A sheet of ZnSc2S4 was studied in PBE+D3(BJ) (remark: doubtful), where its work function equals 6.81 eV.
Within MACE-MPA-0 (machine-learned potential), monoclinic Sb4PO4I (space group C2/m) is found to have a formation energy per atom of -0.90 eV atom⁻¹.
Within DFT-PBE, hexagonal Mg3CoZn9Si5 (space group P-62m) is found to have a largest local magnetic moment (spin contribution) of 0.000 μB.
NbW2Mo (space group Pm) was studied in DFT-PBEsol, where its N(E) within ~0.4 eV of EF equals 0.446 states/eV per atom and its E − E(P2/m ordering) equals 0.712 meV/atom.
tetragonal TaCoAl2 (space group P4/mmm) was studied in WC (remark: doubtful), where its magnetic moment per atom equals 0.06 μB/atom.
La2PtAlSn2 (space group Imm2) (+1.6% biaxial strain in the (001) plane) was studied in rev-vdW-DF2, where its calculated band gap equals 0.00 eV.
monoclinic As2Sb2SeTe5 (space group Pm) was studied in PBE+D3(BJ) (remark: doubtful: the k-points may have missed a band edge, or a crossing of bands), where its calculated min. direct gap equals 0.279 eV.
rhombohedral CdHgSeTe (space group R3m) (+1% biaxial strain in the (0001) plane) was studied in HSE06+D3(BJ), where its calculated band gap equals 0.30 eV.
Within Stillinger-Weber (force field), cadmoselite (CdSe) (+1% uniaxial strain along [0001]) is found to have a frequency of the lowest Γ-point optical mode (negative values denote imaginary frequencies) of 73.44 cm⁻¹.
Within PBE+D3(BJ), monoclinic HfSSe (space group P2/m) (+0.75% biaxial strain in the (100) plane) (remark: without LO-TO splitting) is found to have a highest Γ-point phonon frequency of 308 cm⁻¹.
hexagonal BiPd (space group P63/mmc) was studied in MACE-MPA-0 (machine-learned potential), where its mean atomic volume equals 23.2 Å³ per atom. Measurements on BiPd (P63/mmc) find a volume of 22.04 Å³/atom (diffraction).
Within DFT (LDA), tetragonal SnCdS2 (space group P4mm) (remark: doubtful) is found to have a N(E) within ~0.2 eV of EF of 0.148 states/eV per atom.
rhombohedral BeGeS3 (space group R3m) (-0.8% biaxial strain in the (0001) plane) was studied in PBE+D3(BJ), where its elastic strain energy equals 1.968 meV/atom and its direction-averaged in-plane stress σip (positive for tension) equals -2.034 GPa.
cubic Ta (space group Im-3m) was studied in DFT-PBE, where its mean atomic volume equals 18.3 Å³ per atom. In experiments on it, the volume is 18.01 Å³/atom (diffraction).
triclinic Ag3VO4 (space group P-1) (+3% biaxial strain in the (001) plane) was studied in DFT-r2SCAN, where its harmonic mean of the directional hole effective masses equals 1.240 m_e, its elastic strain energy equals 3.890 meV/atom and its direction-averaged in-plane stress σip (positive for tension) equals 1.521 GPa.
Within HSE06@PBE, rhombohedral CdZnTeSe (space group R3m) (+2.4% shear strain between [1-100] and [0001]) is found to have a calculated min. direct gap of 1.533 eV.